Formula & Space group & Case & Method & V/N [Å^3/atom] & observed \\
\hline
Cu2Ge & Fm-3m & - & r2SCAN-L & 15.1 & - \\
PtAu2 & C2/m & - & r2SCAN+SOC & 16.6 & - \\
SnSi2Ge & Cm & - & vdW-DF3-opt2 & 24.2 & - \\
ordered Ga0.5Al0.5P & R3m & - & MS2 & 20.6 & - \\
YZrPb & P4/nmm & - & optB88-vdW & 27.0 & - \\
MoTa4NbC6 & P3m1 & - & optB86b-vdW & 11.0 & - \\
Au4Si & I-42m & uniaxial [110] strain of -4.5% & SG4 & 17.3 & - \\
In2Si2O7 & C2/m & +2% uniaxial strain along [001] & SOGGA & 12.1 & unstrained In2Si2O7 (C2/m): volume 11.89 Å³/atom (300 K, diffraction) \\